Ca(N3)2 [P-1] / r2SCAN / volume: 18.0 Å3/atom
CEuO<sub>3</sub> [P2<sub>1</sub>/m] / r2SCAN+rVV10 (remark: the magnetic order is undecided) / net spin moment: 1.40 μB/atom
matlockite-type ClOSm / r2SCAN+rVV10 / bulk modulus B<sub>0</sub>: 92 GPa
3R-AgGaO<sub>2</sub> / HSE06 / volume: 12.0 Å3/atom [measured: AgGaO2 (Pna21): volume = 13.59 Å³/atom (293 K, diffraction)]
F<sub>5</sub>O<sub>4</sub>P<sub>3</sub> [P1] / r2SCAN+D4 / ΔE<sub>f</sub>: -2.40 eV/atom
cubic perovskite LaNiO<sub>3</sub>, double counting: following, kelvin: 300 / PBEsol+DMFT at 300 K / minimum of the magnetic-ion character at the VBM and at the CBM (DMFT, 0 if gapless or if the gap is set by a wide band): 0.0 %
LaPt<sub>5</sub>Sb [R-3m] / r2SCAN / D<sub>calc</sub>: 15.59 g/cc / ΔE vs. competing phases: 34 meV per atom / cohesive energy per atom: 5.75 eV/atom / DOS(E<sub>F</sub>): 0.38 per eV per atom
rhombohedral double perovskite La<sub>2</sub>MnNiO<sub>6</sub> / PBE / D<sub>calc</sub>: 6.87 g/cc / ΔE vs. competing phases: 3 meV per atom / cohesive energy per atom: 6.03 eV/atom
Co<sub>2</sub>N<sub>3</sub>Sr<sub>3</sub> [I4/mmm] / r2SCAN / maximum on-site magnetic moment: 1.70 μB / spontaneous magnetization: 0.00 T / magnitude of the spin polarisation of the Fermi-level density of states: 0.0 % / FM stabilisation energy against the most favourable competing order: -201 meV per magnetic atom
B<sub>4</sub>O<sub>12</sub>Si<sub>3</sub> [C2] / PBE / ΔE<sub>f</sub>: -2.52 eV/atom
CoPd<sub>2</sub>Te<sub>2</sub> [Ibam] / r2SCAN / modulus of rigidity (G): 42 GPa / Young's modulus: 112 GPa
Al<sub>4</sub>V<sub>2</sub>Y [I4/mmm] / r2SCAN / volume: 16.7 Å3/atom
KZn4As3 [P4/mmm] / r2SCAN+rVV10 / theoretical E<sub>g</sub>: 0.39 eV
NaCaY2F9 [P-3] / r2SCAN0 / theoretical E<sub>g</sub>: 11.57 eV
AlNaS<sub>2</sub> [Pna2<sub>1</sub>] / PBE / ΔE<sub>f</sub>: -1.22 eV/atom
CdGeO<sub>3</sub> [C2/c] / r2SCAN / net spin moment: 0.00 μB/atom